DFT results

1. monoclinic Cl1 Cs2 H1 O1 [No. 11]: r2SCAN+D3(BJ)-ATM volume 28 A^3/atom
2. TiP-type molybdenum monocarbide, at 8 GPa: PET-OMat-S (machine-learned potential) (remark: without LO-TO splitting) highest optical phonon frequency at Γ 733 cm^-1
3. orthorhombic Al3 Ti2 W1 [No. 65]: GGA-PBEsol minimum optical phonon frequency ω_min at the Γ point (imaginary modes negative) 174.1 cm^-1
4. NaGaS2 [P-3m1]: WC (remark: without LO-TO splitting) highest optical phonon frequency at Γ 313 cm^-1
5. SrAgZn2Sn [Imm2]: HSE DOS within ~0.2 eV of EF 0.402 states/eV per atom
6. cubic Cu7 Si1 [No. 225], +1% uniaxial strain along [110]: LDA (remark: without LO-TO splitting) highest optical phonon frequency at Γ 327 cm^-1
7. cubic As4 Hf3 Ir4 Zr1 [No. 215]: BEEF-vdW bulk modulus B0 155 GPa
8. monoclinic WO3 [P21/c]: HSE (remark: doubtful: this method may have relaxed the cell to another structure than the given one) calculated smallest valence-to-conduction band gap at the same k-point 2.857 eV; vs lab value: smallest direct gap = 3.5 eV (direct optical gap, photoelectrochemical)
9. monoclinic Al1 As4 Ga1 In4 P2 [No. 8], +0.75% biaxial strain in the (001) plane: r²SCAN volume 26 A^3/atom
10. rhombohedral C4 Ge1 Si3 Sn2 [No. 160], at 6 GPa: HSE DOS within ~0.2 eV of EF 0.086 states/eV per atom
11. rhombohedral Ni1 Si2 Sr1 [No. 160]: GGA-PBEsol minimum optical phonon frequency ω_min at the Γ point (imaginary modes negative) 117.8 cm^-1, ρab (phonon-limited, 300 K) 22.20 μΩ·cm, ρc (phonon-limited, 300 K) 66.28 μΩ·cm, EPC constant λ 0.346, mean free path of electrons at 300 K 8.981 nm
12. cubic Mo6 O1 Sn2 [No. 225]: r²SCAN E_f -0.1 eV/atom
13. Ti2VSi2 [P4/mbm], +1% uniaxial strain along [110], other dimensions held: LDA (VWN) calculated band gap 0.0 eV
14. cubic Fe3 Ge1 [No. 225], -1.2% uniaxial strain along [111]: GGA-PBEsol DOS within ~0.2 eV of EF 0.762 states/eV per atom, avg. Fermi velocity vF 2.659 10⁵ m/s, spin polarisation in the vicinity of the Fermi level -17.64 %, highest spin magnetic moment among all atomic sites 2.554 Bohr magnetons, E_strained − E_unstrained 1.888 meV per atom, uniaxial normal stress (compression negative) -4.663 GPa; vs lab value: unstrained Fe3 Ge1 (Pm-3m): ordered moment = 2.2 μB (for Fe, by magnetisation measurements)
15. cubic Ca1 F6 K2 Zn1 [No. 225]: HSE Hill-averaged Poisson ratio 0.308, vL (polycrystal) 5.569 km/s, aggregate shear-wave velocity VS 2.934 km/s, Debye characteristic temperature from elastic data 392.6 K
16. SnZrCl6 [R-3], +0.8% uniaxial strain along [0001]: SOGGA volume 27 A^3/atom